Calculated properties

| crystal | symmetry | system | theory | result | measured |
|---|---|---|---|---|---|
| Co3PtSi4 | No. 146 | - | PET-OMat-S (machine-learned potential) | lowest q = 0 optical phonon frequency ν_opt (minus sign if imaginary) 99.47 cm-1 | - |
| GeSi2O6 | C222 | at 12 GPa | PBE | V/N 14 A^3/atom | - |
| InGaP2 | No. 156 | (0001) plane strained biaxially by +2.4%, remaining dimensions unchanged | GW (G0W0@LDA) | calculated min. direct gap 0.965 eV | unstrained InGaP2 (alloy, F-43m): band gap = 1.9 eV (295 K) |
| MgCdZnO3 | No. 8 | - | LAK | calculated VBM–CBM gap 1.5 eV | - |
| Ag2Ga2SeTe3 | No. 42 | - | PET-MAD-S 1.6 (machine-learned potential) | lowest q = 0 optical phonon frequency ν_opt (minus sign if imaginary) -55.36 cm-1 | - |
| Ni2InBi | No. 99 | at 8 gigapascals | PBEsol | length of lattice vector a 3.506 angstrom; c lattice constant 5.279 angstrom; density 11.29 g/cm^3; average nearest-neighbor distance 2.498 angstrom; shortest center-to-vertex distance in the Bi coordination polyhedron 2.531 angstrom; longest Bi bond length in the first coordination shell 2.748 angstrom | - |
| HfZrSiGeO8 | No. 119 | - | PBE | me* 1.49 m_e | - |
| BaSrHfTiO6 | No. 47 | (001) biaxial strain, ε = +0.5% | PET-MAD-S 1.6+D3(BJ) (machine-learned potential) | strain energy 0.722 meV atom⁻¹; average in-plane stress (tensile positive) 1.733 GPa | - |